| crystal | symmetry | system | method | remark | V/N [Å³/atom] | measured |
|---|---|---|---|---|---|---|
| Ir2MnTa | No. 47 | biaxially strained by -0.75% in the (001) plane | PET-OMat-S (machine-learned potential) | not the ground state | 14.6 | - |
| GaCu2Mn | No. 225 | initially I4/mmm | GGA-PBEsol | - | 12.5 | - |
| N | No. 15 | 6 GPa | r²SCAN+D3(BJ) | - | 13.2 | - |
| Ti2WHfSi4 | No. 25 | - | GGA-PBEsol | - | 15.2 | - |
| BaZrN2 | R-3m | - | BEEF-vdW | - | 16.2 | - |
| Hf2V3Rh | R-3m | +1% biaxial strain in the (0001) plane | GGA-PBEsol | - | 15.9 | - |
| β-WB | No. 63 | - | r²SCAN | - | 10.3 | WB (I41/amd): volume 10.27 Å³/atom (diffraction) |
| Co5V4Mg | No. 123 | - | MACE-MPA-0 (machine-learned potential) | - | 12.3 | - |
| Sn2Pb5Se2Te5 | No. 160 | 1 GPa | SevenNet-l3i5 (machine-learned potential) | - | 32.3 | - |
| L12 TiPt3 | Pm-3m | - | PET-OMAD-S (machine-learned potential) | - | 14.8 | volume 14.80 Å³/atom (diffraction) |
| La4N2O3 | No. 12 | biaxially strained by +1.6% in the (001) plane | r²SCAN | - | 19.6 | - |
| Ga2SbP2As | No. 25 | - | GGA-PBEsol | - | 23.9 | - |
| Ag2ZnPd4 | No. 71 | - | r²SCAN | - | 15.3 | - |
| Mg2SeS | P-4m2 | -2% uniaxial strain along [100] | SevenNet-l3i5 (machine-learned potential) | - | 24.8 | - |
| Ga3Zn | No. 123 | ε_[110] = +0.5%, uniaxial | GGA-PBEsol | - | 16.8 | - |
| wurtzite ZnTe | No. 186 | - | r²SCAN | - | 28.6 | volume 27.59 Å³/atom (diffraction) |